First-principles data

Formula  Symmetry  Case  experiment  Method  Remark  Result
rhombohedral Ba2GeI6  R-3m, rhombohedral  -  -  optPBE-vdW  -  lowest zone-centre optic mode frequency (negative when imaginary) -60.64 cm-1
InSnAs  F-43m  -  -  MS-B86bl  -  V/N 28.5 Å^3/atom
tetragonal ordered Ga0.6In0.4Bi  I-4m2, tetragonal  +0.8% equibiaxial strain in (100)  -  r2SCAN  -  density of electronic states g(E) within roughly 0.2 eV on either side of the Fermi level 0.080 states/eV per atom; strain energy per atom 0.973 meV atom⁻¹; mean in-plane stress σ∥ (positive = tensile) 0.561 GPa
Cu3Au-type MnNi3  -  -1% uniaxial deformation along [110]  unstrained MnNi3 (Pm-3m): saturation moment per atom = 1.015 μB (ordered, annealed 3 weeks at 470 C, extrapolated to infinite field and 0 K, specific magnetization)  PBEsol  -  net magnetic moment μ 1.13 μB/atom
monoclinic Hf2ZrS2Se2Te2  C2/m, monoclinic  -  -  HSE06+D3(BJ)  -  density of electronic states g(E) within roughly 0.4 eV on either side of the Fermi level 0.121 states/eV per atom; excess enthalpy over a mechanical mixture of C2/m Hf3S2Se2Te2 and C2/m Zr3S2Se2Te2 -7.891 meV atom⁻¹
HfV2SiC4  P3m1  on the lattice of HfCr2SiC4  -  HSE12  -  density of electronic states g(E) within roughly 0.2 eV on either side of the Fermi level 0.264 states/eV per atom
trigonal ZnGa2SiO6  P-3m1, trigonal  -  -  r2SCAN+D3(BJ)  without LO-TO splitting  ω_max(Γ) 843 cm-1
YScB4  Immm  -  -  PBEsol  -  intrinsic resistivity at 300 K 11.5 μΩ cm
orthorhombic TiV2Ru  Immm, orthorhombic  -  -  SOGGA  -  V/N 13.5 Å^3/atom
cubic CrIr3  Pm-3m, cubic  -0.75% equibiaxial strain in (110)  -  LDA  -  density of electronic states g(E) within roughly 0.2 eV on either side of the Fermi level 0.736 states/eV per atom; mean Fermi speed 5.452 10⁵ m/s; spin polarization near the Fermi level 34.97 %; maximum site-projected spin moment 1.332 μ_B; strain energy per atom 4.065 meV atom⁻¹; mean in-plane stress σ∥ (positive = tensile) -6.442 GPa
hexagonal CaScB4  P6/mmm, hexagonal  -  -  r2SCAN  -  (ρλ)_c 149.3 10⁻¹⁶ Ω m²
orthorhombic SrLaAgSe3  Cmcm, orthorhombic  -  -  HSE12+SOC  -  V/N 27.8 Å^3/atom
InAl7N5AsP2  Pm  +2% uniaxial strain along [010]  -  SOGGA11  -  strain energy per atom 2.745 meV atom⁻¹; applied uniaxial stress (σ > 0 for tension) 3.125 GPa
tetragonal Ba2Pb2P2O  I4/mmm, tetragonal  -  -  MACE-MPA-0 (machine-learned potential)  -  Hill shear modulus 23.83 GPa; Hill-averaged Young's modulus 61.85 GPa; elastic stiffness coefficient c11 90.96 GPa; elastic stiffness coefficient c12 39.74 GPa; elastic stiffness coefficient c13 28.74 GPa; elastic stiffness coefficient c33 84.13 GPa
3R-Ta2CS2  -  -  -  r2SCAN  -  density of electronic states g(E) within roughly 0.2 eV on either side of the Fermi level 0.263 states/eV per atom
orthorhombic HgV2O6  Amm2, orthorhombic  -  HgV2O6 (Pbca): volume = 11.69 Å³/atom (293 K, diffraction)  SOGGA  -  V/N 17.7 Å^3/atom
tetragonal Ba2GaO3Cl  P4/nmm, tetragonal  -  -  WC  -  electron band mass 0.35 mₑ
Ir4As4TeSe3  R3  -  -  HSE06  -  lowest zone-centre optic mode frequency (negative when imaginary) 116.6 cm-1
tetragonal Ca3SnTe4  I-42m, tetragonal  -  -  r2SCAN  -  hole effective mass mh* harmonically averaged over directions 1.028 mₑ
Mg2CdZnTe4  Cm  +1.5% uniaxial strain along [010], other dimensions held  -  HSE06  -  computed smallest valence-to-conduction band gap at the same k-point 2.265 eV
KTlPbI4  Cm  -  -  PBEsol  -  εs 15.9
tetragonal Sc3Zr  I4/mmm, tetragonal  -  -  optB88-vdW  -  density of electronic states g(E) within roughly 0.4 eV on either side of the Fermi level 1.575 states/eV per atom
tetragonal ordered Hf0.5Ti2.5WZn2  I4/mmm, tetragonal  -  -  HSE06  -  V/N 16.2 Å^3/atom
trigonal ZrW2Mo2C5  P3m1, trigonal  constrained to the TaW2Mo2C5 lattice  -  r2SCAN  -  density of electronic states g(E) within roughly 0.2 eV on either side of the Fermi level 0.340 states/eV per atom
Ba3Li2Zn  P4/mmm  -  -  PET-OMAD-S (machine-learned potential)  -  V/N 37.0 Å^3/atom
AlYO3  P21/m  -  -  HSE06  -  electron band mass 0.45 mₑ
monoclinic ordered Ga0.6Al0.4As0.6P0.4  Cm, monoclinic  +0.75% shear, axes [001] and [010]  -  PBEsol  without LO-TO splitting  ω_max(Γ) 426 cm-1
trigonal ordered W0.5Mo0.5N  P3m1, trigonal  -  -  HISS+SOC  -  V/N 11.4 Å^3/atom
Hf2SSe2Te  P3m1  +0.75% uniaxial strain along [11-20]  -  rVV10  -  density of electronic states g(E) within roughly 0.2 eV on either side of the Fermi level 0.229 states/eV per atom; strain energy per atom 0.358 meV atom⁻¹; applied uniaxial stress (σ > 0 for tension) 0.639 GPa
rutile RuO2  -  -2.25% (001) biaxial strain, out-of-plane dimension fixed  unstrained RuO2 (rutile, P42/mnm): highest zone-centre phonon = 716 cm⁻¹ (single crystal, B2g, highest of Raman-active modes only, Raman scattering)  HSE06  without LO-TO splitting  ω_max(Γ) 798 cm-1
orthorhombic KBeN  Cmce, orthorhombic  -  -  PBEsol  -  formation enthalpy -0.57 eV atom⁻¹
tetragonal LiSbAs2  I-42d, tetragonal  -  -  PBEsol  -  lowest zone-centre optic mode frequency (negative when imaginary) 20.91 cm-1